Calculated properties

Task: estimate the GGA-PBE result for antifluorite Rb2O (Fm-3m).
Answer: heat of formation -0.89 eV per atom
When Rb2O (Fm-3m) is measured, the formation enthalpy is -339 kJ/mol (298 K).

Q: What does HSEsol give for KMgP (P213)?
A: The V/N is 27.0 Å^3/atom.

Task: estimate the GGA-PBE result for the hafnium molybdenum germanide HfMo4Ge3 (Ima2, no. 46).
Answer: modulus of rigidity 94 GPa and tensile modulus 242 GPa

Q: What does GGA-PBE give for Ni2Si3P (Pn-3m, no. 224)?
A: The theoretical density is 4.72 g cm⁻³, the energy above the lowest-energy combination of other phases is 130 meV atom⁻¹, the cohesion energy is 4.71 eV per atom and the N(E_F) is 0.38 per eV per atom.

Q: What does HSE06 give for LiBi2SbO6 (C2/c)?
A: The net magnetization is 0.00 Bohr magnetons per atom.

Q: What does GGA-PBE give for the palladium iridium fluoride PdIrF7 (Imma, no. 74)?
A: The heat of formation is -1.37 eV per atom.

Task: estimate the r2SCANh result for the Sr-Ca-Bi compound SrCa2Bi2 (Pnma, no. 62).
Answer: V/N 36.2 Å^3/atom

Task: estimate the r²SCAN result for NaSbO (P21/m, no. 11).
Answer: V/N 18.7 Å^3/atom

Task: estimate the r2SCAN+rVV10 result for Hg3MoO6 (P-1).
Answer: heat of formation -1.11 eV per atom

Task: estimate the r2SCAN+rVV10 result for the potassium gadolinium fluoride K2GdF5 (Cmcm, no. 63).
Answer: heat of formation -3.69 eV per atom

Task: estimate the GGA-PBE result for the V-Ir compound VIr7 (P4/mmm, no. 123).
Answer: net magnetization 0.00 Bohr magnetons per atom

Q: What does r2SCAN+U give for Li2V2O5(SO4) (Cc, no. 9) (ISPIN = 1)?
A: The theoretical density is 2.68 g cm⁻³.

Task: estimate the a test of r2SCAN's magnetic order (no splitting calculated) result for KCuMnF6 (P2/m).
Answer: mean altermagnetic spin-splitting energy calculated with the HSE06 hybrid functional 0.000 eV

Task: estimate the r²SCAN result for Ta2NbAu (Ama2) (species: O2).
Answer: energy released on O2 uptake 8.75 eV per molecule and O2 mass uptake (step 1) 2.5 %

Q: What does r2SCAN+rVV10 give for the potassium copper mercury iodide KCuHgI4 (I-4, no. 82)?
A: The theoretical density is 5.23 g cm⁻³, the energy above the lowest-energy combination of other phases is 24 meV atom⁻¹ and the cohesion energy is 2.32 eV per atom.

Task: estimate the G0W0 from HSE06 result for the cesium lead tin iodide Cs2PbSnI6 (Fm-3m, no. 225) (start: HSE06).
Answer: lowest direct QP gap from one-shot GW starting from HSE06 1.68 eV and minimum direct gap minus fundamental gap (G0W0 on HSE06) 0.00 eV
In the lab, CsPb0.5Sn0.5I3 (alloy, Pnma) shows a band gap of 1.34 eV (film, optical absorption).

Q: What does r2SCAN+rVV10 give for Sc2BPS6 (P-3, no. 147)?
A: The heat of formation is -1.30 eV per atom.

Task: estimate the r²SCAN result for the cobalt phosphide CoP4 (P21/c, no. 14).
Answer: heat of formation -0.30 eV per atom

Q: What does r²SCAN give for Na2AgO2 (Immm)?
A: The net magnetization is 0.00 Bohr magnetons per atom.

Q: What does r²SCAN give for Tl7Fe2O2Cl8 (P4/mmm, no. 123)?
A: The largest local moment is 3.73 μB, the magnetization is 0.00 T and the energy advantage of parallel spin alignment over the best alternative arrangement is -50 meV per magnetic atom.

Q: What does r²SCAN give for ordered Sr0.5Ca0.5ZnPb (P3m1, no. 156)?
A: The K_0 is 40 GPa.

Task: estimate the r²SCAN result for La2SbO2 (I4/mmm).
Answer: theoretical density 6.22 g cm⁻³, cohesion energy 6.17 eV per atom and N(E_F) 0.168 per eV per atom

Q: What does GGA-PBE give for La4Rh3As2Te2 (Imm2)?
A: The heat of formation is -1.26 eV per atom.

Q: What does GGA-PBE give for cubic double perovskite Ba2YbTaO6?
A: The heat of formation is -3.01 eV per atom.

Task: estimate the GGA-PBE result for the lanthanum iridium aluminum silicide LaIrAl2Si (I4mm, no. 107).
Answer: theoretical density 7.03 g cm⁻³, cohesion energy 5.44 eV per atom and N(E_F) 0.45 per eV per atom

Q: What does r2SCAN fit to orders, Monte Carlo give for the strontium ruthenium oxide SrRu2O6 (P-31m, no. 162) (transition: Néel)?
A: The Néel temperature from energy mapping is 386 K.
Experiment gives it a Néel temperature of 565 K (by neutron diffraction and magnetisation, on a powder).

Q: What does r2SCAN+rVV10 give for (C2H8N)2(Br2)Br2 (C2/m, no. 12)?
A: The V/N is 11.7 Å^3/atom.

Task: estimate the HSE06 result for ordered Cs0.5Li0.5Br (P4/nmm, no. 129).
Answer: calculated minimum direct band gap 5.71 eV

Q: What does r²SCAN give for the yttrium iron sulfide YFe2S2 (P-3m1, no. 164) (remark: the magnetic order is undecided)?
A: The net magnetization is 0.00 Bohr magnetons per atom.

Q: What does r2SCAN+rVV10 give for the calcium copper zinc phosphide Ca2CuZn2P3 (P63/mmc, no. 194)?
A: The heat of formation is -0.91 eV per atom.

Task: estimate the r2SCAN+rVV10 result for Zn(OH)2·3H2O (Cc, no. 9).
Answer: heat of formation -1.13 eV per atom

Task: estimate the r2SCAN+rVV10 result for Li2CO3 (Cm, no. 8).
Answer: V/N 9.2 Å^3/atom
Experimentally, Li2CO3 (C2/c) has a volume of 9.74 Å³/atom (diffraction).